DFT results

Ag2Cu3Pd2 (space group Cm, no. 8) by r2SCAN => mass density 10.34 g cm⁻³, mean nearest-neighbour distance 2.652 angstrom, a 8.769 angstrom, b-axis length 3.759 angstrom, lattice constant c 6.083 angstrom, lattice parameter β (conventional cell) 97.50 deg
Ni2LaSbC (space group Cmcm, no. 63) by r2SCAN => mass density 7.636 g cm⁻³, mean nearest-neighbour distance 2.135 angstrom, a 4.107 angstrom, b-axis length 12.01 angstrom, lattice constant c 6.883 angstrom, average distance from C to its 2 nearest neighbors 1.768 angstrom
Ni2ZrHfGe2 (space group Pmn21, no. 31) by r2SCAN => mass density 9.626 g cm⁻³, mean nearest-neighbour distance 2.511 angstrom, a 3.863 angstrom, b-axis length 6.520 angstrom, lattice constant c 7.293 angstrom, average distance from Hf to its 16 nearest neighbors 3.035 angstrom
P2Se3 (space group P21/c) by HSE06+D3 => mass density 3.719 g cm⁻³, mean nearest-neighbour distance 2.269 angstrom, a 4.589 angstrom, b-axis length 10.33 angstrom, lattice constant c 12.12 angstrom, lattice parameter β (conventional cell) 111.7 deg
Sc6As4TeS (space group C2/m, no. 12) by r2SCAN => mass density 4.844 g cm⁻³, mean nearest-neighbour distance 2.676 angstrom, a 6.739 angstrom, b-axis length 11.68 angstrom, lattice constant c 6.727 angstrom, lattice parameter β (conventional cell) 109.3 deg
Pd3NiGe4 (space group Cc, no. 9) by r2SCAN => mass density 8.964 g cm⁻³, mean nearest-neighbour distance 2.446 angstrom, a 7.092 angstrom, b-axis length 11.35 angstrom, lattice constant c 7.094 angstrom, lattice parameter β (conventional cell) 119.8 deg
Ni4TeSSe6 (space group Cm, no. 8) by r2SCAN+D3(BJ) => mass density 6.628 g cm⁻³, mean nearest-neighbour distance 2.354 angstrom, a 9.955 angstrom, b-axis length 7.108 angstrom, lattice constant c 7.895 angstrom, lattice parameter β (conventional cell) 128.8 deg
AlVTi4 (space group Amm2, no. 38) by r2SCAN => mass density 4.611 g cm⁻³, mean nearest-neighbour distance 2.775 angstrom, a 3.884 angstrom, b-axis length 3.962 angstrom, lattice constant c 12.61 angstrom, average distance from V to its 8 nearest neighbors 2.802 angstrom
Pd12RhCo2 (space group C2/m, no. 12) by r2SCAN => mass density 11.48 g cm⁻³, mean nearest-neighbour distance 2.677 angstrom, a 4.727 angstrom, b-axis length 8.191 angstrom, lattice constant c 11.30 angstrom, lattice parameter β (conventional cell) 97.96 deg
ZnMg4STe4 (space group P1, no. 1) by r2SCAN => mass density 3.882 g cm⁻³, mean nearest-neighbour distance 2.575 angstrom, a 6.229 angstrom, b-axis length 7.582 angstrom, lattice constant c 7.635 angstrom, average distance from Te to its 4 nearest neighbors 2.764 angstrom
ZnMg5Hg2Cd2Se10 (space group Pm, no. 6) by PBEsol => mass density 4.974 g cm⁻³, mean nearest-neighbour distance 2.568 angstrom, a 7.337 angstrom, b-axis length 4.236 angstrom, lattice constant c 17.39 angstrom, lattice parameter β (conventional cell) 98.09 deg
Al8Rh3Ru (space group Immm, no. 71) by r2SCAN => mass density 6.231 g cm⁻³, mean nearest-neighbour distance 2.586 angstrom, a 4.471 angstrom, b-axis length 8.330 angstrom, lattice constant c 8.952 angstrom, average distance from Ru to its 14 nearest neighbors 2.783 angstrom
GaCd2LiSeS3 (space group Cm, no. 8) by PBEsol => mass density 4.276 g cm⁻³, mean nearest-neighbour distance 2.388 angstrom, a 8.179 angstrom, b-axis length 8.194 angstrom, lattice constant c 6.846 angstrom, lattice parameter β (conventional cell) 126.2 deg
MnNi4Si4Ge2 (space group C2) by r2SCAN => mass density 5.955 g cm⁻³, mean nearest-neighbour distance 2.283 angstrom, a 10.29 angstrom, b-axis length 6.016 angstrom, lattice constant c 6.068 angstrom, lattice parameter β (conventional cell) 125.7 deg
Sn8Ni4Pt3Pd (space group I4mm, no. 107) by r2SCAN => mass density 10.73 g cm⁻³, mean nearest-neighbour distance 2.636 angstrom, a 7.369 angstrom, lattice constant c 10.70 angstrom, average distance from Pd to its 10 nearest neighbors 2.900 angstrom, average distance from Pt to its 10 nearest neighbors 2.903 angstrom
MoNa4N2SO (space group P1, no. 1) by HSE06 => mass density 2.755 g cm⁻³, mean nearest-neighbour distance 2.111 angstrom, a 6.159 angstrom, b-axis length 6.368 angstrom, lattice constant c 9.464 angstrom, mean nearest-neighbour (NN) separation for oxygen 1.868 angstrom
YLaNa2Te4 (space group P2/m, no. 10) by PBEsol => mass density 5.072 g cm⁻³, mean nearest-neighbour distance 3.127 angstrom, a 7.745 angstrom, b-axis length 4.472 angstrom, lattice constant c 7.849 angstrom, lattice parameter β (conventional cell) 109.2 deg
SnRbKI6 (space group Pc, no. 7) by r2SCAN => mass density 4.243 g cm⁻³, mean nearest-neighbour distance 3.059 angstrom, a 8.126 angstrom, b-axis length 8.356 angstrom, lattice constant c 14.09 angstrom, lattice parameter β (conventional cell) 124.7 deg
Li2AgAsSe4 (space group I-42m) by PBEsol => mass density 4.524 g cm⁻³, mean nearest-neighbour distance 2.422 angstrom, a 5.848 angstrom, lattice constant c 11.00 angstrom, average distance from Se to its 4 nearest neighbors 2.487 angstrom
Sn2Ge4Te3S3 (space group Pm) by PBEsol => mass density 5.548 g cm⁻³, mean nearest-neighbour distance 2.545 angstrom, a 6.070 angstrom, b-axis length 3.931 angstrom, lattice constant c 12.71 angstrom, lattice parameter β (conventional cell) 96.57 deg
Pb8S2TeSe5 (space group I4/mmm, no. 139) by HSE06 => mass density 7.924 g cm⁻³, mean nearest-neighbour distance 3.024 angstrom, a 6.186 angstrom, lattice constant c 24.58 angstrom, average distance from Te to its 6 nearest neighbors 3.147 angstrom, average distance from Se to its 6 nearest neighbors 3.089 angstrom
WTa3N4 (space group C2, no. 5) by r2SCAN => mass density 15.29 g cm⁻³, mean nearest-neighbour distance 2.189 angstrom, a 4.086 angstrom, b-axis length 10.18 angstrom, lattice constant c 4.085 angstrom, lattice parameter β (conventional cell) 90.02 deg
La2AsN (space group P4/mmm, no. 123) by r2SCAN => mass density 6.168 g cm⁻³, mean nearest-neighbour distance 2.908 angstrom, average distance from N to its 6 nearest neighbors 2.912 angstrom, average distance from As to its 6 nearest neighbors 2.912 angstrom
Ca2SF2 (space group I4/mmm, no. 139) by r2SCAN => mass density 3.016 g cm⁻³, mean nearest-neighbour distance 2.459 angstrom, average distance from S to its 20 nearest neighbors 3.394 angstrom
HfZr5Au2N2 (space group I4/mmm) by r2SCAN => mass density 10.05 g cm⁻³, mean nearest-neighbour distance 2.393 angstrom, a 6.287 angstrom, lattice constant c 8.835 angstrom, average distance from Hf to its 2 nearest neighbors 2.177 angstrom, average distance from Zr to its 2 nearest neighbors 2.226 angstrom
PdPt2AgO6 (space group Cmmm) by r2SCAN => mass density 9.924 g cm⁻³, mean nearest-neighbour distance 2.034 angstrom, a 7.229 angstrom, b-axis length 10.34 angstrom, lattice constant c 3.135 angstrom, average distance from Pt to its 4 nearest neighbors 2.022 angstrom
Sr2SiGeF2 (space group Cm, no. 8) by HSE06 => mass density 4.223 g cm⁻³, mean nearest-neighbour distance 2.504 angstrom, average distance from Ge to its 3 nearest neighbors 2.513 angstrom, average distance from Si to its 3 nearest neighbors 2.513 angstrom
InLi2SbSe4 (space group I-4m2, no. 119) by PBEsol => mass density 5.420 g cm⁻³, mean nearest-neighbour distance 2.764 angstrom, a 5.574 angstrom, lattice constant c 11.17 angstrom, average distance from In to its 6 nearest neighbors 2.770 angstrom, average distance from Sb to its 6 nearest neighbors 2.794 angstrom
TiTaVNbO8 (space group Pmm2) by PBEsol => mass density 3.885 g cm⁻³, mean nearest-neighbour distance 1.873 angstrom, a 3.894 angstrom, b-axis length 6.079 angstrom, lattice constant c 9.038 angstrom, average distance from V to its 5 nearest neighbors 1.915 angstrom
orthorhombic ZnSnN2 (space group Pna21) by r2SCAN => mass density 6.515 g cm⁻³, mean nearest-neighbour distance 2.051 angstrom, a 5.855 angstrom, b-axis length 6.739 angstrom, lattice constant c 5.480 angstrom, average distance from Sn to its 4 nearest neighbors 2.070 angstrom; vs expt.: ZnSnN2 (Pna21): a = 5.954 Å (film, synchrotron XRD, on the paper's own axes)
CaMgSn2P4O16 (space group C2/m) by r2SCAN => mass density 3.906 g cm⁻³, mean nearest-neighbour distance 1.618 angstrom, a 15.75 angstrom, b-axis length 5.291 angstrom, lattice constant c 7.997 angstrom, lattice parameter β (conventional cell) 119.6 deg
HgZn2Au2Y2 (space group C2/m, no. 12) by r2SCAN => mass density 10.48 g cm⁻³, mean nearest-neighbour distance 2.691 angstrom, a 9.877 angstrom, b-axis length 4.580 angstrom, lattice constant c 6.590 angstrom, lattice parameter β (conventional cell) 106.2 deg